Crystal; Symmetry; Case; Theory; Remark; Result; observed
AgNaSe; P4/nmm, no. 129; -; PET-MAD-S 1.6 (machine-learned potential); -; "arithmetic mean of the Voigt and Reuss shear moduli 16.81 GPa; aggregate Young's modulus Y (VRH) 43.89 GPa; stiffness matrix element C11 65.92 GPa; stiffness matrix element C12 17.44 GPa; stiffness matrix element C13 27.15 GPa; stiffness matrix element C33 63.44 GPa"; -
MoSeTe; -; sheet; LDA; -; VBM depth below vacuum 5.30 eV; -
HfGeTe₄; Cmc2₁, no. 36; -; rev-vdW-DF2; -; hole effective mass (harmonic mean over directions) 0.383 mₑ; -
BaK2S2; P-3m1; -; PBE+D3(BJ); -; "arithmetic mean of the Voigt and Reuss shear moduli 14.14 GPa; aggregate Young's modulus Y (VRH) 36.27 GPa; stiffness matrix element C11 47.83 GPa; stiffness matrix element C12 19.48 GPa; stiffness matrix element C13 20.32 GPa"; -
Rb2TlBiCl6; Fm-3m; -; PBEsol; -; formation energy from the elements -1.40 eV atom⁻¹; -
LiPd; P-6m2; +3% biaxial strain in the (10-10) plane, other dimensions held; PET-OMAD-S (machine-learned potential); -; wavenumber of the lowest-lying optical phonon at the Brillouin zone centre (negative if imaginary) 152.7 cm-1; -
fluorite-type CoSi2; Fm-3m; at 3 GPa; PBEsol; -; "mean density of states in a window of roughly ±0.2 eV centred on EF 0.333 states/eV per atom; mean carrier speed at the Fermi energy 7.636 10⁵ m/s"; -
Sn₆CuAg₅; P3̄m1, no. 164; (0001) in-plane biaxial strain of -1%; vdW-DF-cx; doubtful; energy relative to the unstrained structure 1.789 meV per atom; -
NiCsP₃O₉; R3, no. 146; -; MACE-MPA-0 (machine-learned potential); -; bulk elastic modulus 45 GPa; -
Mg2CdPb; Pmm2; -1% biaxial strain in the (100) plane; PBE; doubtful; energy relative to the unstrained structure 0.890 meV per atom; -
ordered K₀.₅Li₀.₅TaO₃; R3, no. 146; -; PBEsol; without LO-TO splitting; top zone-centre optical mode 938 cm-1; -
SnPbO₃; Amm2, no. 38; -3% [001] uniaxial strain; MACE-MPA-0 (machine-learned potential); -; "energy relative to the unstrained structure 6.250 meV per atom; axial stress under uniaxial loading (tensile positive) -4.758 GPa"; -
TiMo2ReTe8; P-6m2; -; LDA; -; calculated bandgap energy 0.00 eV; -
BaHfH6; C2/m; -; LDA; -; formation energy from the elements -0.44 eV atom⁻¹; -
HfZrC2; R-3m; -0.5% biaxial strain in the (0001) plane; PBEsol; -; atomic volume 12.4 Å³/atom; -
NiCoB₂; P2₁/m, no. 11; -1.6% [001] uniaxial strain; PBE; doubtful: the average over energy may be far from the value at the Fermi level itself, and can even change the other way; mean density of states in a window of roughly ±0.2 eV centred on EF 0.459 states/eV per atom; -
GaScCaC₂; P4̄m2, no. 115; -; SevenNet-0 (machine-learned potential); without LO-TO splitting; top zone-centre optical mode 521 cm-1; -
LaCrGe3; P63/mmc; -2% biaxial strain in the (0001) plane; PW91; -; "mean density of states in a window of roughly ±0.2 eV centred on EF 0.354 states/eV per atom; spin polarization around the Fermi energy -48.54 %; largest atomic spin magnetic moment 1.711 Bohr magnetons"; unstrained LaCrGe3 (hexagonal BaNiO3-type, P63/mmc): ordered moment = 1.22 μB (for Cr, neutron diffraction)
SnCuNi₂; P6̄m2, no. 187; -; PBE; doubtful; mean carrier speed at the Fermi energy 4.111 10⁵ m/s; -
PbO; -; sheet, -0.5% biaxial strain in its plane; MACE-MPA-0 (machine-learned potential); without LO-TO splitting; top zone-centre optical mode 419 cm-1; -
Sc3InAlN5; R3m; +1% biaxial strain in the (0001) plane; r²SCAN; -; calculated minimum direct band gap 1.812 eV; -
CrB; Cmcm, no. 63; -2% [010] uniaxial strain; PBEsol; -; wavenumber of the lowest-lying optical phonon at the Brillouin zone centre (negative if imaginary) 292.3 cm-1; -
wurtzite SnC; P6₃mc, no. 186; (0001) in-plane biaxial strain of -0.75%; PBE; -; wavenumber of the lowest-lying optical phonon at the Brillouin zone centre (negative if imaginary) 96.65 cm-1; -
ordered Sn₀.₂₅Si₀.₇₅; P3, no. 143; -; PBE; -; hole effective mass (harmonic mean over directions) 0.189 mₑ; -
AgRbGeF₆; P3m1, no. 156; -; WC; doubtful: it includes the strain energy of another functional's geometry; formation energy from the elements -2.24 eV atom⁻¹; -
SnPbSr₂O₆; P4/mmm, no. 123; -; LDA; without LO-TO splitting; top zone-centre optical mode 751 cm-1; -
fcc Li; -; -; r2SCAN+rVV10; -; atomic volume 20.9 Å³/atom; volume = 21.35 Å³/atom (diffraction)
GeZnO₂; P4̄m2, no. 115; -; revTPSS; -; calculated bandgap energy 0.00 eV; -
Nb₂BiLiO₆; P4/mmm, no. 123; -; SevenNet-l3i5 (machine-learned potential); -; formation energy from the elements -1.97 eV atom⁻¹; -
Al₃Ni; R3̄m, no. 166; (0001) in-plane biaxial strain of +0.75%; rSCAN; -; mean density of states in a window of roughly ±0.2 eV centred on EF 0.281 states/eV per atom; -
Ti₂WHfO₈; Pm, no. 6; (001) in-plane biaxial strain of +1%; PBEsol; -; "distance from Ti to its farthest first-shell neighbor 2.061 angstrom; ε⊥ (normal to the (001) plane) -1.292 %"; -
Ga₅N₂P₂As; I4̄m2, no. 119; -; MACE-MPA-0 (machine-learned potential); -; bulk elastic modulus 77 GPa; -